{"compound": "HfPtNiCu", "space_group": "F-43m", "method": "PBEsol", "density of electronic states g(E) within roughly 0.2 eV on either side of the Fermi level [states/eV per atom]": 0.589, "⟨vF⟩ [10⁵ m/s]": 5.187}
{"compound": "Hf5Pt3", "space_group": "P-4m2", "system": "on the lattice of Ti5Pt3", "method": "LAK", "remark": "doubtful", "density of electronic states g(E) within roughly 0.2 eV on either side of the Fermi level [states/eV per atom]": 0.488}
{"compound": "HfV2", "space_group": "I4/mmm", "method": "r2SCAN+SOC", "density of electronic states g(E) within roughly 0.2 eV on either side of the Fermi level [states/eV per atom]": 1.103, "⟨vF⟩ [10⁵ m/s]": 2.858}
{"compound": "gamma-CuTi-type TiAg", "system": "ε = +2.4% along [110], all other strain components zero", "method": "HISS", "density of electronic states g(E) within roughly 0.2 eV on either side of the Fermi level [states/eV per atom]": 0.297, "⟨vF⟩ [10⁵ m/s]": 4.428, "energy relative to the unstrained structure [meV per atom]": 4.450, "uniaxial stress σ (positive in tension) [GPa]": 3.401}
{"compound": "LaTiAlGe2", "space_group": "I-4m2", "method": "SCAN", "remark": "doubtful: the average over energy may be far from the value at the Fermi level itself, and can even change the other way", "density of electronic states g(E) within roughly 0.2 eV on either side of the Fermi level [states/eV per atom]": 0.646}
{"compound": "InRhPdZn", "space_group": "F-43m", "method": "PBEsol", "density of electronic states g(E) within roughly 0.2 eV on either side of the Fermi level [states/eV per atom]": 0.491, "⟨vF⟩ [10⁵ m/s]": 5.334}
{"compound": "Ag2CdVTe4", "space_group": "I-42m", "method": "LDA", "density of electronic states g(E) within roughly 0.2 eV on either side of the Fermi level [states/eV per atom]": 0.422, "DOS spin polarization near EF [%]": 96.85, "max. atomic spin moment ms [μ_B]": 1.155}
{"compound": "face-centered cubic Pd", "system": "ε = +3.6% along [110], all other strain components zero", "experiment": "unstrained Pd (Fm-3m): plasma energy 5.5 eV", "method": "AM05", "density of electronic states g(E) within roughly 0.2 eV on either side of the Fermi level [states/eV per atom]": 2.244, "⟨vF⟩ [10⁵ m/s]": 2.899, "directionally averaged bare plasma frequency [eV]": 7.293, "directionally averaged resistivity–mean free path product [10⁻¹⁶ Ω m²]": 4.190, "energy relative to the unstrained structure [meV per atom]": 14.89, "uniaxial stress σ (positive in tension) [GPa]": 8.531}
{"compound": "MgPt2In", "space_group": "P4/mmm", "system": "cell parameters taken from MgNi2In", "method": "PBEsol", "density of electronic states g(E) within roughly 0.2 eV on either side of the Fermi level [states/eV per atom]": 0.384, "⟨vF⟩ [10⁵ m/s]": 7.720, "directionally averaged bare plasma frequency [eV]": 7.624, "intraband plasma frequency ωp (E ∥ ab) [eV]": 7.370, "free-carrier plasma energy in the c direction [eV]": 8.107, "directionally averaged resistivity–mean free path product [10⁻¹⁶ Ω m²]": 8.165}
{"compound": "CaScZn4", "space_group": "F-43m", "system": "cell parameters taken from CaYZn4", "method": "N12", "density of electronic states g(E) within roughly 0.2 eV on either side of the Fermi level [states/eV per atom]": 0.547}
{"compound": "Ge2MnSe4", "space_group": "R-3m", "system": "at 3 GPa", "method": "r²SCAN", "density of electronic states g(E) within roughly 0.2 eV on either side of the Fermi level [states/eV per atom]": 0.380, "DOS spin polarization near EF [%]": 48.93, "max. atomic spin moment ms [μ_B]": 3.918}
{"compound": "ZrMoC2", "space_group": "R3m", "method": "HSE12s", "density of electronic states g(E) within roughly 0.2 eV on either side of the Fermi level [states/eV per atom]": 0.057}
{"compound": "Zr2SSeTe2", "space_group": "P3m1", "system": "ε = +1.6% along [11-20], all other strain components zero", "method": "TM", "density of electronic states g(E) within roughly 0.2 eV on either side of the Fermi level [states/eV per atom]": 0.479}
{"compound": "Ni3Sn4", "space_group": "C2/m", "method": "AM05+SOC", "density of electronic states g(E) within roughly 0.2 eV on either side of the Fermi level [states/eV per atom]": 0.420}
{"compound": "HfAu4Ag", "space_group": "C2/m", "method": "r²SCAN", "density of electronic states g(E) within roughly 0.2 eV on either side of the Fermi level [states/eV per atom]": 0.499, "directionally averaged bare plasma frequency [eV]": 5.405, "directionally averaged resistivity–mean free path product [10⁻¹⁶ Ω m²]": 11.47}
{"compound": "hexagonal MnCoGe", "experiment": "ordered moment 2.4 μB (hexagonal Ni2In-type, for Mn, NMR)", "method": "vdW-DF-cx", "density of electronic states g(E) within roughly 0.2 eV on either side of the Fermi level [states/eV per atom]": 0.768, "DOS spin polarization near EF [%]": -7.45, "max. atomic spin moment ms [μ_B]": 2.441}